Computed values

Hf$_{3}$TeSe$_{5}$ (space group P31m) by HSE06 hybrid DFT -> computed energy gap 0.93 eV
Ag$_{3}$SbCl$_{6}$ (space group C2/m) by r2SCAN meta-GGA -> formation energy from the elements -0.78 eV per atom
Ba$_{2}$CdZnO$_{2}$S$_{2}$ (space group I-4m2) by r2SCAN meta-GGA -> formation energy ΔE$_{cp}$ relative to the most competing phases 71 meV atom⁻¹
CsCrBr$_{3}$ (space group C2/m) by r²SCAN+rVV10 -> volume 31.2 A^3/atom [observed: CsCrBr3 (P63mc): volume 32.44 Å³/atom (diffraction)]
delafossite CuTaN$_{2}$ by r2SCAN meta-GGA -> total magnetic moment per atom 0.00 μB/atom
Na$_{2}$CdS$_{2}$ (space group P2$_{1}$/c) by r²SCAN+rVV10 -> ρ$_{calc}$ 3.22 g/cc, formation energy ΔE$_{cp}$ relative to the most competing phases 25 meV atom⁻¹, cohesive energy of the solid 3.03 eV per atom
TiSi$_{2}$O$_{6}$ (space group C2/c) by r²SCANh -> computed energy gap 5.71 eV
FeO2H (space group P2/c) by r²SCAN+rVV10 -> volume 8.9 A^3/atom [observed: FeO2H (Cmc21): volume 9.32 Å³/atom (diffraction)]